{"compound": "As2GaN3", "space_group": "Pm, no. 6", "method": "PET-MAD-S 1.6 (machine-learned potential)", "remark": "without LO-TO splitting", "highest optical phonon frequency at Γ [cm^-1]": 871}
{"compound": "gallium aluminum phosphide (GaAlP2)", "space_group": "Pmc2_1, no. 26", "system": "+2.4% uniaxial deformation along [001]", "method": "PBEsol", "remark": "without LO-TO splitting", "highest optical phonon frequency at Γ [cm^-1]": 428}
{"compound": "YTe2I2", "system": "sheet", "method": "r2SCAN", "remark": "without LO-TO splitting", "highest optical phonon frequency at Γ [cm^-1]": 233}
{"compound": "cesium sodium aluminum chloride (Cs2NaAlCl6)", "space_group": "Fm-3m, no. 225", "method": "PBEsol", "remark": "without LO-TO splitting", "highest optical phonon frequency at Γ [cm^-1]": 337}
{"compound": "lithium tin tungsten sulfide (Li6SnWS8)", "space_group": "P-42m, no. 111", "method": "PET-MAD-S 1.6 (machine-learned potential)", "remark": "without LO-TO splitting", "highest optical phonon frequency at Γ [cm^-1]": 476}
{"compound": "hcp copper", "system": "under biaxial strain of +3% in the (11-20) plane", "method": "r2SCAN", "remark": "without LO-TO splitting", "highest optical phonon frequency at Γ [cm^-1]": 215}
{"compound": "mercury zinc sulfide (HgZnS2)", "space_group": "P6_3mc, no. 186", "method": "Stillinger-Weber (force field)", "remark": "without LO-TO splitting", "highest optical phonon frequency at Γ [cm^-1]": 449}
{"compound": "intermetallic ScVMo2", "space_group": "P2/m, no. 10", "system": "under biaxial strain of -1.5% in the (010) plane", "method": "PET-MAD-S 1.6 (machine-learned potential)", "remark": "without LO-TO splitting", "highest optical phonon frequency at Γ [cm^-1]": 315}
{"compound": "HfTaSi8C10", "space_group": "Cm, no. 8", "method": "GFN1-xTB (tight binding)", "remark": "without LO-TO splitting", "highest optical phonon frequency at Γ [cm^-1]": 775}
{"compound": "Al2PAs", "space_group": "P3m1", "method": "r2SCAN", "remark": "without LO-TO splitting", "highest optical phonon frequency at Γ [cm^-1]": 469}
{"compound": "HfSTe", "system": "sheet", "method": "PBE", "remark": "without LO-TO splitting", "highest optical phonon frequency at Γ [cm^-1]": 284}
{"compound": "gallium aluminum phosphide (Ga2AlP3)", "space_group": "I-4m2, no. 119", "system": "under biaxial strain of -2.4% in the (001) plane", "method": "PBE", "remark": "without LO-TO splitting", "highest optical phonon frequency at Γ [cm^-1]": 453}
{"compound": "LaLuAl2O6", "space_group": "R32", "method": "SevenNet-l3i5 (machine-learned potential)", "remark": "without LO-TO splitting", "highest optical phonon frequency at Γ [cm^-1]": 725}
{"compound": "C15 MgCu2", "system": "pressure: 15 GPa", "method": "SevenNet-l3i5 (machine-learned potential)", "remark": "without LO-TO splitting", "highest optical phonon frequency at Γ [cm^-1]": 393}
{"compound": "B2 ruthenium monoaluminide", "space_group": "Pm-3m, no. 221", "method": "PET-OMat-S (machine-learned potential)", "remark": "without LO-TO splitting", "highest optical phonon frequency at Γ [cm^-1]": 305}
{"compound": "1T-titanium(IV) selenide", "space_group": "P-3m1, no. 164", "method": "PBE+D3(BJ)", "remark": "without LO-TO splitting", "highest optical phonon frequency at Γ [cm^-1]": 313}
{"compound": "beryllium", "space_group": "P6_3/mmc, no. 194", "method": "PET-OMAD-S (machine-learned potential)", "remark": "without LO-TO splitting", "highest optical phonon frequency at Γ [cm^-1]": 701}
{"compound": "niobium molybdenum nitride (NbMoN2)", "space_group": "P6_3/mmc, no. 194", "method": "LDA", "remark": "without LO-TO splitting", "highest optical phonon frequency at Γ [cm^-1]": 619}
{"compound": "GaAlPSb", "space_group": "R3m", "system": "+3% biaxial strain in the (10-10) plane, other dimensions held", "method": "PET-OMat-S (machine-learned potential)", "remark": "without LO-TO splitting", "highest optical phonon frequency at Γ [cm^-1]": 345}
{"compound": "SrHfS3", "space_group": "Pm-3m", "method": "PBE", "remark": "without LO-TO splitting", "highest optical phonon frequency at Γ [cm^-1]": 343}
{"compound": "zinc-blende SiGe", "system": "under biaxial strain of -0.75% in the (001) plane", "method": "PET-OMAD-S (machine-learned potential)", "remark": "without LO-TO splitting", "highest optical phonon frequency at Γ [cm^-1]": 409, "experiment": "Si0.5Ge0.5 (diamond-type random alloy, Fd-3m): highest zone-centre phonon = 490 cm⁻¹ (film, 300 K, Raman scattering)"}
{"compound": "Ga3SbBi2", "space_group": "P3m1, no. 156", "method": "PET-OMAD-S (machine-learned potential)", "remark": "without LO-TO splitting", "highest optical phonon frequency at Γ [cm^-1]": 198}
{"compound": "O3-NaScO2", "space_group": "R-3m", "method": "PBE", "remark": "without LO-TO splitting", "highest optical phonon frequency at Γ [cm^-1]": 518}
{"compound": "zinc-blende GaSb", "space_group": "F-43m", "method": "SevenNet-0 (machine-learned potential)", "remark": "without LO-TO splitting", "highest optical phonon frequency at Γ [cm^-1]": 182, "experiment": "highest zone-centre phonon = 225.6 cm⁻¹ (zinc blende, Raman scattering)"}
{"compound": "tin(IV) nitride", "space_group": "I-43d, no. 220", "method": "PET-OMAD-S (machine-learned potential)", "remark": "without LO-TO splitting", "highest optical phonon frequency at Γ [cm^-1]": 698}
{"compound": "potassium yttrium copper oxide (KYCu2O4)", "space_group": "Amm2, no. 38", "method": "SevenNet-0 (machine-learned potential)", "remark": "without LO-TO splitting", "highest optical phonon frequency at Γ [cm^-1]": 621}
{"compound": "NbN", "space_group": "Fm-3m", "method": "PBEsol", "remark": "without LO-TO splitting", "highest optical phonon frequency at Γ [cm^-1]": 410}
{"compound": "ThOs2Si2", "space_group": "I4/mmm", "method": "r2SCAN", "remark": "without LO-TO splitting", "highest optical phonon frequency at Γ [cm^-1]": 398}
{"compound": "magnesium zinc sulfide (MgZn2S3)", "space_group": "P3m1, no. 156", "system": "under biaxial strain of +1% in the (0001) plane", "method": "PET-OMAD-S+D3(BJ) (machine-learned potential)", "remark": "without LO-TO splitting", "highest optical phonon frequency at Γ [cm^-1]": 387}
{"compound": "Ga2TeSe", "space_group": "P-6m2", "method": "r2SCAN+D3(BJ)", "remark": "without LO-TO splitting", "highest optical phonon frequency at Γ [cm^-1]": 299}
{"compound": "magnesium silicon diphosphide", "space_group": "P3m1, no. 156", "system": "same cell size and shape as MgSiAs2", "method": "PBEsol", "remark": "without LO-TO splitting", "highest optical phonon frequency at Γ [cm^-1]": 496}
{"compound": "AlB2-type vanadium diboride", "method": "PBEsol", "remark": "without LO-TO splitting", "highest optical phonon frequency at Γ [cm^-1]": 945}